Simulation summary

PET-OMat-S (machine-learned potential) run on WSiC2 in P63mc, -1.5% biaxial strain in the (0001) plane finished: cell volume per atom = 11.5 Å^3/atom
DFT-r2SCAN run on purple plague (AuAl₂) (remark: without LO-TO splitting) finished: highest optical phonon frequency at Γ = 264 cm⁻¹
DFT-PBEsol run on Ni in #139 finished: largest single-site spin moment (m_max) = 0.000 μ_B; vs measured: Ni (Fm-3m): ordered moment = 0.62 μB (for Ni, neutron scattering)
DFT-r2SCAN run on ScGaO₃ in #8, -2.4% isotropic strain within the (010) plane finished: lattice parameter a = 11.55 angstrom, unit-cell edge length b = 3.137 angstrom, cell length c = 6.255 angstrom, mass per unit volume = 4.978 g cm⁻³, mean nearest-neighbour distance = 1.922 angstrom, minimum distance from Ga to its nearest neighbors = 1.858 angstrom
GFN1-xTB (tight binding) run on InGa2BN4 in P3m1 finished: cell volume per atom = 12.0 Å^3/atom
DFT-PBEsol run on L10 NiFe in P4/mmm finished: lattice parameter a = 2.467 angstrom, cell length c = 3.534 angstrom, mass per unit volume = 8.841 g cm⁻³, mean nearest-neighbour distance = 2.467 angstrom, minimum distance from Ni to its nearest neighbors = 2.467 angstrom, first-shell Ni bond distance (max.) = 2.483 angstrom; vs measured: a = 2.533, c = 3.582 Å (tetrataenite, tetraauricupride type, primitive tetragonal cell, Z=1); NiFe (tetrataenite, P4/mmm): density = 8.275 g/cm³ (calculated from cell)
GW (G₀W₀@PBEsol) run on PbSiC₂ in #156, -3% isotropic strain within the (0001) plane finished: calculated lowest direct bandgap = 0.853 eV
SevenNet-l3i5 (machine-learned potential) run on CaSrHf₂O₆ in #123 finished: min. optical phonon freq. at Γ (imag. as negative) = -179.5 cm⁻¹
r2SCANh run on In2TeSe in R3m finished: calculated energy gap = 0.77 eV
DFT-PBE run on In₂ScAlO₆ in #123 finished: ΔHf = -1.78 eV/atom
SevenNet-l3i5 (machine-learned potential) run on OsFeSb₃As in #6, -3% strain applied along the [010] axis finished: ΔE vs. the undeformed cell = 5.217 meV/atom, uniaxial stress σ (positive in tension) = -3.073 GPa
DFT (LDA) run on InGa₃Se₃S in #156, biaxially strained by +1.6% in the (0001) plane, cell otherwise fixed finished: ΔE vs. the undeformed cell = 4.471 meV/atom, average in-plane stress (σxx + σyy)/2 (tensile > 0) = 1.805 GPa
DFT-PBEsol run on LiNbO2 in P63/mmc, +2% biaxial strain in the (11-20) plane finished: cell volume per atom = 9.7 Å^3/atom; vs measured: unstrained LiNbO2 (P63/mmc): volume = 9.66 Å³/atom (diffraction)
DFT-PBE run on SnSiO4 in C2, +1.5% uniaxial strain along [010] finished: lattice parameter a = 9.103 angstrom, unit-cell edge length b = 5.350 angstrom, cell length c = 9.160 angstrom, mass per unit volume = 3.139 g cm⁻³, mean nearest-neighbour distance = 1.768 angstrom, minimum distance from Sn to its nearest neighbors = 1.950 angstrom
DFT-PBEsol run on SnGe2O6 in C2, -2% biaxial strain in the (010) plane (remark: doubtful) finished: mean nearest-neighbour distance = 1.787 angstrom, minimum distance from O to its nearest neighbors = 1.759 angstrom
DFT (LDA) run on BiInAsSb in #160, at the lattice parameters of BiAlAsSb (remark: doubtful) finished: Fermi velocity averaged over the Fermi surface = 10.34 10⁵ m/s
PBE+D3(BJ) run on Mo₂SeTe₃ in #156, -1% strain applied along the [112̄0] axis finished: lattice parameter a = 3.437 angstrom, cell length c = 13.48 angstrom, mass per unit volume = 7.920 g cm⁻³, mean nearest-neighbour distance = 2.652 angstrom, minimum distance from Te to its nearest neighbors = 2.701 angstrom, first-shell Te bond distance (max.) = 2.720 angstrom
DFT-PBEsol run on YNbO₄ in #115 (remark: without LO-TO splitting) finished: highest optical phonon frequency at Γ = 647 cm⁻¹; vs measured: YNbO4 (M fergusonite (monoclinic), C2/c): highest zone-centre phonon = 832 cm⁻¹ (Raman-active modes only, Raman spectroscopy)
DFT-PBEsol run on CdPbSe₂ in #166 finished: calculated energy gap = 0.28 eV
DFT-r2SCAN run on NbN in P63mc (remark: doubtful) finished: relative energy E_rel vs. the P63/mmc (form 1) polymorph = 188.7 meV/atom
MACE-MPA-0 (machine-learned potential) run on TiNbN2 in P4/mmm finished: cell volume per atom = 10.3 Å^3/atom
DFT-PBEsol run on Ni₈CP in #123 finished: calculated energy gap = 0.00 eV
SevenNet-0+D3(BJ) (machine-learned potential) run on normal spinel CoGa₂O₄, +2% [110] uniaxial strain, lateral dimensions fixed finished: ΔE vs. the undeformed cell = 3.369 meV/atom, uniaxial stress σ (positive in tension) = 4.999 GPa
DFT (LDA) run on TiSiO₄ in #30 (remark: doubtful: it includes the strain energy of another functional's geometry) finished: ΔHf = -3.16 eV/atom